Calculated properties

Calculations on rhombohedral nickel(II) sulfide with r²SCANh yield an average volume per atom of 14.5 A^3/atom. In experiments on it, the volume is 14.02 Å³/atom (diffraction).

With r²SCANh, we obtain for L12 YPt3 in No. 221 an enthalpy of formation of -1.11 eV/atom. Experiment gives it a formation enthalpy of -347.6 kJ/mol (direct synthesis calorimetry).

Calculations on normal spinel magnesium aluminate with vdW-DF3-opt2 yield a unit cell dimension a of 8.124 Å. Experimentally, it has a = 8.08 Å (fcc, 298 K).

Calculations on Sr-122 (SrFe2As2) in No. 139 with BLYP (remark: the same as without the splitting, since it is a metal in BLYP) yield a highest Γ-point phonon frequency including LO-TO splitting of 248 cm^-1.

Calculations on cadmium antimonide (CdSb) in No. 61 with vdW-DF3-opt2 yield a bulk modulus K of 43 GPa.

Calculations on NaCl-type ytterbium telluride with rVV10 yield an enthalpy of formation of -1.47 eV/atom.

Calculations on CeNi2Al3 in No. 191 with PBE+D3 yield an enthalpy of formation of -0.59 eV/atom.

With rVV10, we obtain for Cr3Ir in Pm-3n (remark: in its own antiferromagnetic order) a net magnetization of 0.00 μB per atom.

With LDA, we obtain for Fe2BP3O12 in No. 176 (remark: in its own antiferromagnetic order) a net magnetization of 0.00 μB per atom.

Calculations on rock-salt potassium iodide with HSE06 yield a ΘD of 130 K. In the lab, KI (Fm-3m) shows a Debye temperature of 132 K (limit as T approaches 0 K).

With r²SCAN+U, we obtain for LaNiO2 in P4/mmm a μ_spin(Ni) of 1.07 Bohr magnetons.

With r²SCANh, we obtain for Ag2MoI4O14 in No. 15 an average volume per atom of 14.8 A^3/atom. Experimentally, it has a volume of 14.80 Å³/atom (293 K, diffraction).

Calculations on strontium selenate (SrSeO4) in No. 14 with r²SCAN+D4 yield a theoretical energy gap of 4.70 eV.

Calculations on Ga4SnSe7 in Pc (on the r2SCAN+rVV10 structure) with G0W0 from r²SCAN yield a theoretical energy gap of 3.02 eV. As measured, it has a band gap of 2.55 eV (monoclinic, single crystal).

Calculations on europium hexaboride (EuB6) in No. 221 with BLYP yield a μ_spin(Eu) of 6.70 Bohr magnetons.

With r²SCAN+D4, we obtain for ordered In0.5Al0.5P in No. 122 an average volume per atom of 22.7 A^3/atom.

With revPBE, we obtain for Eu3Fe5O12 in Ia-3d a G (polycrystalline average) of 55.2 GPa, a Young's modulus (isotropic average) of 144 GPa, a ν_iso of 0.300, a C11 of 194 GPa, a C12 of 82.9 GPa and a C13 of 82.9 GPa. Experiment gives it a shear modulus of 74.5 GPa (garnet, 298 K, Hill average of single-crystal stiffnesses), a Young's modulus of 192.6 GPa (garnet, 298 K, Hill average of single-crystal stiffnesses), a Poisson's ratio of 0.293 (garnet, 298 K, Hill average of single-crystal stiffnesses), a C11 of 251 GPa (garnet, single crystal, 300 K) and a C12 of 107 GPa (garnet, single crystal, 300 K).

With CAM-B3LYP, we obtain for cubic BaZrO3 in Pm-3m (on the r2SCAN structure) a theoretical minimum vertical gap between the valence and conduction bands of 8.15 eV. As measured, BaZrO3 (Pm-3m) has a smallest direct gap of 4.86 eV (cubic perovskite, UV-visible transmittance).

With r²SCANh, we obtain for YCo3B2 in No. 191 (remark: in its own antiferromagnetic order) a net magnetization of 0.00 μB per atom.

Calculations on cesium tin(IV) iodide double perovskite with B3LYP yield a theoretical energy gap of 1.49 eV.

Calculations on ilmenite nickel titanate with PBEsol+U (remark: on the crystal relaxed again in that) yield a static dielectric constant κ of 19.6. In experiments on it, the static permittivity is 14.83 (powder, 0 K, capacitance at 1 kHz).

Calculations on Cs2MgSn3Se8 in No. 19 with HSE06 (remark: it relaxed far from the starting structure) yield an average volume per atom of 37.0 A^3/atom. Experiment gives it a volume of 33.29 Å³/atom (293 K, diffraction).

With MS2, we obtain for Nb3Au in Pm-3n a μ_spin(Nb) of 0.00 Bohr magnetons.

With revPBE, we obtain for tetragonal palladium sulfide an average volume per atom of 18.0 A^3/atom. Measurements on it find a volume of 17.07 Å³/atom (diffraction).

With r2SCAN, we obtain for BiMg2VO6 in No. 62 (using r2SCAN+D4 cell and atomic positions) an ion-clamped dielectric constant of 3.79.

Calculations on B2 iron monoaluminide with HSEsol yield a μ_spin(Fe) of 2.73 Bohr magnetons. In experiments on it, the ordered moment is 0 μB (for Fe).

Calculations on titanium oxybromide (TiOBr) in No. 59 with HSE06+D3 yield a μ_spin(Ti) of 0.67 Bohr magnetons.

Calculations on elpasolite cesium sodium iron chloride with r2SCAN yield an enthalpy of formation of -1.85 eV/atom.

Calculations on crocoite (lead chromate) with vdW-DF2 yield an average volume per atom of 16.1 A^3/atom. When it is measured, the volume is 14.67 Å³/atom (diffraction).

Calculations on Co2SiO4 in Pnma with vdW-DF2 yield a theoretical minimum vertical gap between the valence and conduction bands of 0.35 eV.

Calculations on L12 LuPt3 with OFR2 yield an average volume per atom of 16.4 A^3/atom. In experiments on LuPt3 (Pm-3m), the volume is 16.33 Å³/atom (diffraction).

With RPBE, we obtain for cubic barium titanate in No. 221 an enthalpy of formation of -2.89 eV/atom. Experimentally, BaTiO3 (P4mm) has a formation enthalpy of -1659.8 kJ/mol (298 K).